In experiments on Hg2 Se4 Sn1 (I-4), the volume is 27.55 Å³/atom (diffraction). When Hg2 Se4 Sn1 [I4̄] is calculated with PBEsol, the volume is 27.7 Å³/atom.

We ran r2SCAN on ordered Hf₀.₅Zr₀.₅O₂ [Pc] and found that its mean electron effective mass is 1.95 m_e.

When Hf2 La1 Na1 O6 [Fm3̄m] is calculated with HSE06, the calculated smallest direct gap is 4.654 eV.

We ran PBE on layered perovskite Sr₂VO₄ and found that its net magnetic moment is 0.12 μB/atom.